r²SCAN gives delafossite PdCoO2 a shear modulus of elasticity of 97 GPa and a modulus of elasticity of 255 GPa.
r²SCAN gives SrZnB2O5 (space group C2) a shear modulus of elasticity of 31 GPa and a modulus of elasticity of 81 GPa.
r²SCAN gives Co2Mn5 (space group R-3m) a shear modulus of elasticity of 53 GPa and a modulus of elasticity of 138 GPa.
r2SCAN+rVV10 predicts that NiSc2S (space group Cmcm) has a shear modulus of elasticity of 49 GPa and a modulus of elasticity of 128 GPa.
r2SCAN+U predicts that Ti5Ca3O12 (space group R-3c) has a shear modulus of elasticity of 60 GPa and a modulus of elasticity of 154 GPa.
r2SCAN+U gives FeCuPb2Sr2O6 (space group Pnc2) a shear modulus of elasticity of 35 GPa and a modulus of elasticity of 92 GPa.
r2SCAN+rVV10 predicts that Zr2SeS5 (space group Pm) has a shear modulus of elasticity of 25 GPa and a modulus of elasticity of 62 GPa.
r²SCAN gives Hf4CdZn (space group Cmmm) a shear modulus of elasticity of 57 GPa and a modulus of elasticity of 146 GPa.
r2SCAN+U predicts that VO(SeO3) (space group P21/c) has a shear modulus of elasticity of 34 GPa and a modulus of elasticity of 87 GPa.
r²SCAN gives MnMgAg2O4 (space group P2/m) a shear modulus of elasticity of 48 GPa and a modulus of elasticity of 130 GPa.
r²SCAN predicts that AlB2-type MgB2 (space group P6/mmm) has a shear modulus of elasticity of 128 GPa and a modulus of elasticity of 300 GPa. As measured, it has a shear modulus of 115.6 GPa (polycrystal, 295 K, resonant ultrasound spectroscopy) and a Young's modulus of 273.5 GPa (ceramic, resonant ultrasound spectroscopy).
r²SCAN gives Sn4Sr3BaO12 (space group Pm) a shear modulus of elasticity of 81 GPa and a modulus of elasticity of 208 GPa.